Computed values

Formula & Space group & System & Method & Remark & Result & observed \\
\hline
Mn3Rh & Pm-3m & - & GW (G0W0 from PBE) & - & density of states within about 0.2 eV of the Fermi level 1.392 states/eV per atom; mean Fermi velocity 2.865 10⁵ m/s & - \\
TiPt$_{2}$Se$_{6}$ & P$\bar{3}$m1, No. 164 & - & LDA (VWN) & - & density of states within about 0.2 eV of the Fermi level 0.247 states/eV per atom & - \\
ScGe$_{2}$SbS$_{5}$ & Cm, No. 8 & - & r2SCAN+rVV10 & - & volume 22.6 Å³ per atom & - \\
Nb$_{5}$Au & P4/mmm, No. 123 & - & PET-OMat-S (machine-learned potential) & - & energy of formation -0.03 eV per atom & - \\
Nb$_{2}$Zn & P4/nmm, No. 129 & - & HSEsol & without LO-TO splitting & top optical phonon 225 cm⁻¹ & - \\
InGa6P7 & R3m & +2% biaxial strain in the (0001) plane, other dimensions held & DFT (PBEsol) & - & lowest optical phonon at the zone centre (negative if imaginary) 40.41 cm⁻¹ & - \\
Sc$_{2}$Ti$_{3}$N$_{4}$ & P$\bar{3}$m1, No. 164 & lattice parameters set to Sc$_{2}$Hf$_{3}$N$_{4}$ values & r2SCAN+rVV10 & doubtful & density of states within about 0.2 eV of the Fermi level 0.459 states/eV per atom & - \\
Sn$_{2}$CGe & Fmm2, No. 42 & - & r2SCAN meta-GGA & - & density 5.304 g/cm³; mean distance to the nearest neighbour 2.093 Å; lattice constant a 3.158 Å; lattice constant b 13.43 Å; lattice constant c 9.508 Å; mean distance from the Sn site to its first shell of neighbours 2.252 Å & - \\
ordered Cs$_{0.25}$K$_{0.25}$Rb$_{0.5}$MgP & I4mm, No. 107 & - & r2SCAN meta-GGA & - & density 2.884 g/cm³; mean distance to the nearest neighbour 2.918 Å; lattice constant a 6.352 Å; lattice constant c 16.10 Å; mean distance from the P site to its 4 nearest neighbours 2.638 Å & - \\
SrRhGe$_{3}$ & I4mm, No. 107 & - & DFT-LDA & - & density of states within about 0.2 eV of the Fermi level 0.340 states/eV per atom & - \\
InGa$_{2}$Te$_{2}$Se & Cm, No. 8 & - & DFT-LDA & - & mean electron mass 0.17 electron masses & - \\
gallium niobate (GaNbO$_{4}$) & Pnc2, No. 30 & - & HISS & - & volume 10.4 Å³ per atom & GaNbO4 (C2): volume = 12.59 Å³/atom (diffraction) \\
BeZn$_{3}$Te$_{3}$S & Cm, No. 8 & - & r2SCAN meta-GGA & - & volume 24.5 Å³ per atom & - \\
ZrIr2Ga & P4/mmm & - & MACE-MPA-0 (machine-learned potential) & without LO-TO splitting & top optical phonon 206 cm⁻¹ & - \\
bismuth niobate (BiNbO$_{4}$) & I4$_{1}$/a, No. 88 & - & DFT (PBEsol) & - & calculated smallest direct gap 3.040 eV & BiNbO4 (P-1): band gap = 3.36 eV (powder, diffuse reflectance) \\
ScHf$_{4}$Ti & Amm2, No. 38 & +2.4% (100) biaxial strain & r2SCAN meta-GGA & - & lowest optical phonon at the zone centre (negative if imaginary) 93.60 cm⁻¹ & - \\
ordered ZrSi$_{0.5}$Ge$_{0.5}$O$_{4}$ & I$\bar{4}$m2, No. 119 & - & r2SCAN meta-GGA & - & volume 11.4 Å³ per atom & - \\
HfMoP & P$\bar{6}$2m, No. 189 & - & HSE12 & - & calculated band gap 0.00 eV & - \\
Sn$_{2}$Ge$_{4}$Se$_{2}$Te$_{3}$S & Cm, No. 8 & - & r2SCAN meta-GGA & - & volume 27.3 Å³ per atom & - \\
Ag$_{2}$ZnGeTe$_{4}$ & I$\bar{4}$2m, No. 121 & - & r2SCAN+SOC & doubtful: it includes the strain energy of another functional's geometry & energy of formation -0.19 eV per atom & - \\
monoclinic hafnium molybdate & C2/c, No. 15 & +3% axial strain in the [100] direction & HISS & - & volume 12.8 Å³ per atom & - \\
Zr$_{2}$N$_{2}$Se & P$\bar{3}$m1, No. 164 & - & mTASK & - & calculated band gap 1.14 eV & - \\
Mn5Al2 & C2/m & at 6 GPa & r2SCAN meta-GGA & - & lattice constant a 8.912 Å; lattice constant b 2.787 Å; lattice constant c 6.219 Å; density 7.151 g/cm³; mean distance to the nearest neighbour 2.360 Å; mean distance from the Mn site to its 12 nearest neighbours 2.525 Å & - \\
LuO$_{3}$ & Cmcm, No. 63 & +2% (001) biaxial strain & TM & - & density of states within about 0.2 eV of the Fermi level 1.087 states/eV per atom & - \\